Computed values

Crystal & Space group & Case & Functional & Remark & Result & measured \\
\hline
(0001)-oriented rh-indium oxide surface & - & 9.8 Å thin film & DFT-PBE & - & surface energy 1.04 J/m2 & - \\
HfN (hafnium nitride) & P63/mmc & - & CHGNet 0.3.0 (machine-learned potential) & - & volume 11.7 Å³/atom & HfN (Fm-3m): volume 11.53 Å³/atom (diffraction) \\
Ga4Al3Sb7 & R3m & neutral antimony on the gallium site (site 4 of 4), relative to the pure elements, supercell of 42 atoms & DFT-r2SCAN & - & formation energy 2.10 eV & - \\
CdMgS2 & P3m1 & - & DFT-PBEsol & - & formation energy -1.02 eV/atom & - \\
Au2In3Sn & R3m & - & DFT-PBEsol & - & density of states within about 0.2 eV of the Fermi level 0.364 states/eV per atom & - \\
SnSi3Ge4 & Amm2 & Bi substituting for Ge (next to 2 Si and 2 Sn), 1 in 16 & DFT-PBE & doubtful & substitution energy 1.33 eV & - \\
HfTiO4 & P21/m & (010) surface, 5.8 Å film & DFT-PBEsol & - & mean distance to the nearest neighbour 1.849 Å; distance between the film's outermost nuclei 5.108 Å; shortest distance between two atoms 1.797 Å & - \\
TaNb3N4 & P-6m2 & - & DFT-PBE & - & lattice constant a 2.979 Å; lattice constant c 11.16 Å; density 9.980 g/cm³; mean distance to the nearest neighbour 2.212 Å; shortest distance between two atoms 2.211 Å & - \\
K4Na4AsPCl2 & Pm & - & PET-OMat-S (machine-learned potential) & - & transverse speed of sound in a polycrystal 1.655 km/s; elastic Debye temperature 173.9 K & - \\
wurtzite ZnSe & P63mc & (10-10) surface, 6.9 Å film & DFT-PBEsol & - & electron affinity 3.82 eV & ZnSe (cubic, F-43m): electron affinity 4.09 eV \\
BiSbSeTe2 & R3m & two-dimensional structure, 1L nanosheet & DFT-r2SCAN & doubtful: it includes the strain energy of another functional's geometry & formation energy -0.24 eV/atom & - \\
Mg6SeSTe4 & C2/m & neutral sulfur interstitial, 36-atom supercell & PBE0 & - & calculated widest gap near the Fermi level 2.137 eV; calculated gap between filled and empty levels 2.137 eV & - \\
LaSO & Cmce & (110) surface, 5.4 Å film & DFT-PBE & - & surface energy 0.81 J/m2 & - \\
InAl3O6 & Cm & - & DFT-PBE & - & volume 10.9 Å³/atom & - \\
FeTeS & P21/c & - & DFT-PBE & - & volume 17.3 Å³/atom & - \\
α-PbO2-type GeO2 & Pbcn & (100) surface, 4.4 Å film & MACE-MPA-0 (machine-learned potential) & - & surface energy 1.18 J/m2 & - \\